- hexagonal lanthanum bromide: r2SCAN formation energy -2.30 eV per atom [experiment: formation enthalpy = -904.3 kJ/mol, or -2.343 eV/atom (298.15 K, quoted from Cordfunke and Konings' critical assessment)]
- hexagonal Ti2SbN in P6_3/mmc, hexagonal: r2SCAN formation energy -1.15 eV per atom
- monoclinic lead(II) oxide in P2_1/c, monoclinic: r2SCAN+rVV10 formation energy -1.23 eV per atom [experiment: PbO (phase not stated): formation enthalpy = -217.86 kJ/mol (298 K)]
- rhombohedral CaHg2O2 in R-3m, rhombohedral: r2SCAN+rVV10 formation energy -1.53 eV per atom
- hexagonal YAl3B2 in P6/mmm, hexagonal: PBEsol formation energy -0.08 eV per atom
- hexagonal LiTc2Rh3 in P-6m2, hexagonal: r2SCAN formation energy -0.11 eV per atom
- LiZrRuH6 in F-43m: r2SCAN formation energy -0.38 eV per atom
- cubic Ni2TiSn in Fm-3m, cubic: r2SCAN formation energy -0.43 eV per atom [experiment: formation enthalpy = -187 kJ/mol (298 K, direct reaction calorimetry)]
- Y2PtSe2 in R-3m: r2SCAN+rVV10 formation energy -1.50 eV per atom
- monoclinic Bi2ClF5 in Cm, monoclinic: optB86b-vdW formation energy -2.26 eV per atom
- (HF)3(NF3) in R3: r2SCAN+D4 formation energy -1.18 eV per atom
- cubic manganese(II) bromide in Fd-3m, cubic: r2SCAN+U+rVV10 formation energy -1.26 eV per atom [experiment: MnBr2 (P-3m1): formation enthalpy = -91 kcal/mol, or -1.32 eV/atom (298 K)]
- Ag2CdO(CO3) in Pmn21: r2SCAN+rVV10 formation energy -0.80 eV per atom
- rhombohedral Li3Be2GeSi in R3m, rhombohedral: r2SCAN formation energy -0.14 eV per atom
- tetragonal TiCuGeAs in P4/nmm, tetragonal: r2SCAN formation energy -0.46 eV per atom
- low-pressure magnesium boron nitride: r2SCAN+rVV10 formation energy -1.07 eV per atom
- Cs2AgYCl6 in Fm-3m: r2SCAN+rVV10 formation energy -2.23 eV per atom
- rhombohedral YAc2ScO6 in R3, rhombohedral: r2SCAN formation energy -3.75 eV per atom
- tetragonal Li2SnSb2 in I-42d, tetragonal: r2SCAN formation energy -0.35 eV per atom
- rhombohedral MgTiSb2O6 in R3m, rhombohedral: r2SCAN formation energy -2.24 eV per atom
- orthorhombic TiTaH3 in Pmm2, orthorhombic: r2SCAN formation energy -0.34 eV per atom
- ZrNiAl-type HfRuP: r2SCAN formation energy -1.14 eV per atom
- monoclinic RbNaZrSe3 in C2/c, monoclinic: r2SCAN+rVV10 formation energy -1.53 eV per atom
- Ge3(PO4)Cl3 in R3: r2SCAN+rVV10 formation energy -1.48 eV per atom
- tetragonal SrMgBi2 in P4/nmm, tetragonal: r2SCAN formation energy -0.72 eV per atom
- TiSiTe in P4/nmm: rev-vdW-DF2 formation energy -0.64 eV per atom
- cubic palladium monotelluride in Fm-3m, cubic: r2SCAN formation energy -0.29 eV per atom [experiment: PdTe (P63/mmc): formation enthalpy = -39 kJ/mol (298 K)]
- triclinic RbVMoO6 in P1, triclinic: r2SCAN formation energy -2.33 eV per atom
- orthorhombic Li2CoO3 in Fddd, orthorhombic: r2SCAN+U formation energy -1.68 eV per atom
- monoclinic Li2LaGeN2 in P2_1/m, monoclinic: r2SCAN+rVV10 formation energy -0.83 eV per atom
- rhombohedral Pt4In4Al in R-3m, rhombohedral: r2SCAN formation energy -0.61 eV per atom
- Zn2AlAsSe2 in Imm2: r2SCAN+rVV10 formation energy -0.75 eV per atom